Simulation summary

At the DFT-PBEsol level, hexagonal zinc telluride (ZnTe) (space group P63/mmc) shows an average volume per atom of 22.8 Å³/atom. Experimentally, ZnTe (F-43m) has a volume of 28.22 Å³/atom (diffraction).

According to DFT (LDA), rhombohedral Ga5AlP2As4 (space group R3) (uniaxially strained by +2.4% along [1-100]) has an average volume per atom of 21.8 Å³/atom.

At the DFT-PBEsol level, RbInSe (space group P21/m) shows an average volume per atom of 32.9 Å³/atom.

At the hybrid DFT (HSE06) level, trigonal PdZn2 (space group P-3m1) shows an average volume per atom of 15.0 Å³/atom.

According to DFT-PBEsol, rhombohedral Na2LiAg3C6 (space group R32) has an average volume per atom of 19.6 Å³/atom.

At the PET-MAD-S 1.6+D3(BJ) (machine-learned potential) level, orthorhombic HfTi2GeO8 (space group Immm) shows an average volume per atom of 10.6 Å³/atom.

At the SevenNet-l3i5 (machine-learned potential) level, rhombohedral ordered Sc0.2In0.6Al0.2N (space group R3m) shows an average volume per atom of 14.7 Å³/atom.

According to rigid-ion Morse (force field), trigonal SrMgO2 (space group P3121) has an average volume per atom of 15.8 Å³/atom.